Q: What does SevenNet-0 (machine-learned potential) give for Ag2Cu2Rh3 (I4mm, no. 107)?
A: The volume is 14.5 Å³ per atom.

Q: What does PET-OMAD-S (machine-learned potential) give for AsCuPZr2 (P3m1, no. 156) (at 2.5 GPa)?
A: The volume is 16.5 Å³ per atom.

Q: What does MACE-MPA-0 (machine-learned potential) give for As2BaO8Ti (P-3, no. 147) (biaxial ε∥ = +3%, (0001) plane)?
A: The volume is 15.5 Å³ per atom.

Q: What does AM05 give for AlLuSe4Zn (I-4, no. 82)?
A: The volume is 26.7 Å³ per atom.

As measured, unstrained Fe (Im-3m) has a volume of 11.78 Å³/atom (298 K, diffraction).
Task: estimate the PET-OMat-S (machine-learned potential) result for bcc iron (Im-3m, no. 229) (-2.4% [111] uniaxial strain).
Answer: volume 11.2 Å³ per atom

Q: What does DFT-r2SCAN give for La2LuNiAl3Ge2 (Amm2)?
A: The volume is 21.0 Å³ per atom.

Task: estimate the DFT-PBEsol result for BeHg3Te4 (I-42m, no. 121).
Answer: volume 30.7 Å³ per atom

Q: What does MS-PBEl give for FeNiSn (F-43m)?
A: The volume is 16.3 Å³ per atom.

Q: What does r2SCAN+D3(BJ) give for C2H3As (Cmc21, no. 36)?
A: The volume is 13.9 Å³ per atom.

Task: estimate the MACE-MPA-0 (machine-learned potential) result for Ba2BiHfO6 (P-1, no. 2) (remark: doubtful).
Answer: volume 16.0 Å³ per atom

Task: estimate the DFT-HSE06 result for BaSrSc4O8 (F-43m).
Answer: volume 14.6 Å³ per atom

Task: estimate the DFT-PBEsol result for Ag4In4S3Se5 (P1, no. 1) (biaxial ε∥ = -2%, (001) plane).
Answer: volume 25.5 Å³ per atom

Task: estimate the PET-MAD-S 1.6 (machine-learned potential) result for B4TaW3 (Amm2, no. 38).
Answer: volume 10.5 Å³ per atom

Task: estimate the optPBE-vdW result for NiCu6Zn (P4/mmm) (+0.75% biaxial strain in the (001) plane).
Answer: volume 12.3 Å³ per atom

Q: What does DFT-r2SCAN give for Al2B3As3Sb2 (Imm2)?
A: The volume is 19.2 Å³ per atom.

Q: What does PET-OMat-S (machine-learned potential) give for ordered Pd2Ge0.5Si0.5 (P4/mmm, no. 123)?
A: The volume is 16.3 Å³ per atom.

Task: estimate the DFT-r2SCAN result for MnW3Co8 (P-4m2).
Answer: volume 12.2 Å³ per atom

Experimentally, unstrained Ge3V5 (P63/mcm) has a volume of 14.23 Å³/atom (diffraction).
Task: estimate the CHGNet 0.3.0 (machine-learned potential) result for Ge3V5 (P63/mcm, no. 193) (biaxial ε∥ = -1.5%, (0001) plane).
Answer: volume 13.9 Å³ per atom

Task: estimate the SevenNet-l3i5+D3(BJ) (machine-learned potential) result for C8H21NO4Te (P-1).
Answer: volume 8.4 Å³ per atom

Q: What does DFT-r2SCAN give for Pb5Se7SnZn (R3m, no. 160) (+2% [0001] uniaxial strain)?
A: The volume is 28.1 Å³ per atom.

Experimentally, unstrained UPSe (P4/nmm) has a volume of 21.30 Å³/atom (diffraction).
Task: estimate the DFT-PBEsol result for UPSe (P4/nmm) (+2.4% uniaxial strain along [001]).
Answer: volume 19.9 Å³ per atom

Measurements on unstrained ZnO (P63mc) find a volume of 11.90 Å³/atom (293 K, diffraction).
Q: What does DFT-HSE06 give for B1 zinc(II) oxide (-1% [111] uniaxial strain)?
A: The volume is 9.7 Å³ per atom.

Task: estimate the DFT-r2SCAN result for Mg2PbSe2Te (P3m1, no. 156).
Answer: volume 25.2 Å³ per atom

Task: estimate the PET-MAD-S 1.6 (machine-learned potential) result for Ga2PbPt2 (P63/mmc, no. 194).
Answer: volume 19.5 Å³ per atom

Task: estimate the DFT-HSE06 result for AgCu3Ru2 (Amm2, no. 38).
Answer: volume 13.5 Å³ per atom

Task: estimate the DFT-PBEsol result for ordered Hg0.5Zn0.5S (R3m, no. 160).
Answer: volume 22.2 Å³ per atom

Q: What does DFT-PBEsol give for Bi2SnZn (I-42d, no. 122)?
A: The volume is 34.1 Å³ per atom.

Task: estimate the SevenNet-0 (machine-learned potential) result for Sr2BiI (R-3m) (P2/m order with 50% unlike pairs).
Answer: volume 40.8 Å³ per atom

Task: estimate the DFT-r2SCAN result for MgSiSr (Pnma, no. 62) (+1% [100] uniaxial strain).
Answer: volume 25.5 Å³ per atom

Q: What does DFT-PBEsol give for AlMoNiTa (F-43m, no. 216) (+1.5% [001] uniaxial strain)?
A: The volume is 14.5 Å³ per atom.

Task: estimate the DFT-PBEsol result for AgAuCl6 (P312, no. 149).
Answer: volume 22.7 Å³ per atom

Task: estimate the DFT-r2SCAN result for Li8Pd (I4/mmm, no. 139).
Answer: volume 17.4 Å³ per atom